DFT results

- hexagonal PtTe (P6_3/mmc), with the lattice vectors of MgTe: r2SCAN+SOC calculated band gap 0.00 eV; vs measured: unstrained PtTe (R-3m): band gap = 0 eV (a metal, no gap)
- hexagonal ScTl3C3 (P6_3/mmc): r2SCAN+rVV10 density of states N(E) averaged over approximately E_F ± 0.4 eV 0.177 states/eV per atom
- monoclinic Sc6Bi2SbTe3 (C2/m), -4.5% biaxial strain in (001), no Poisson relaxation: DFT-PBEsol density of states N(E) averaged over approximately E_F ± 0.4 eV 0.480 states/eV per atom, energy difference ΔE with respect to the unstrained lattice 51.77 meV per atom, mean in-plane stress (negative in compression) -8.094 GPa
- orthorhombic Y3Co4As4 (Immm): PBEsol+DMFT max. long-lived d moment (PM state) 0.293 Bohr magnetons, maximum equal-time d-shell moment 1.433 Bohr magnetons, QP mass enhancement 1.422
- orthorhombic La3Pd4Hg4 (Immm): SevenNet-0 (machine-learned potential) bulk elastic modulus 77 GPa
- trigonal Fr2SnH6 (P-3m1): DFT-PBEsol E_form -0.04 eV per atom
- tetragonal FeAlSn (I4mm), +1.5% biaxial strain parallel to (001): SOGGA11 calculated band gap 0.00 eV
- rhombohedral CGa4Cl6O (R3m), at p = 1 GPa: DD-RSH-CAM calculated direct gap E_g,dir 4.749 eV
- triclinic C10H2F4O2Te (P-1): HSEsol effective mass of electrons 1.12 m₀
- CrFe5Al2 (I4/mmm): DFT-PBEsol second-order elastic constant C13 178.0 GPa, second-order elastic constant C33 316.1 GPa, second-order elastic constant C44 154.6 GPa, largest local magnetic moment (spin contribution) 2.243 Bohr magnetons, magnetocrystalline anisotropy energy (positive for an easy axis) -0.002 meV per atom, magnetocrystalline anisotropy constant K (K > 0 for an easy axis) -0.024 MJ/m³
- Cs2TlRhCl6 (Fm-3m): DFT-PBEsol directional harmonic mean hole mass ⟨1/m_h*⟩⁻¹ 3.314 m₀, shear modulus (VRH average) 10.93 GPa, Young's modulus (Voigt–Reuss–Hill average) 28.56 GPa, second-order elastic constant C11 54.70 GPa, second-order elastic constant C12 9.55 GPa
- monoclinic HgTeSe2 (C2/m): DFT (LDA) mean atomic volume 25.4 Å^3/atom
- rhombohedral In3IrO6 (R-3): DFT-HSE06 calculated band gap 1.23 eV
- tetragonal GeSe2 (P4_12_12), shear strain of +1.5% between the [100] and [001] directions: DFT-HSE06 calculated band gap 1.98 eV; vs measured: unstrained GeSe2 (amorphous): optical gap = 2.24 eV (298 K, approximate)
- La3FeO6 (Cmc21), spins alternating (001) planes: DFT-PBEsol net spin moment 0.00 μ_B/atom
- triclinic MgIn2SeSTe2 (P1), 50% unlike-species pairs, P1 ordering: DFT-PBEsol mean atomic volume 30.5 Å^3/atom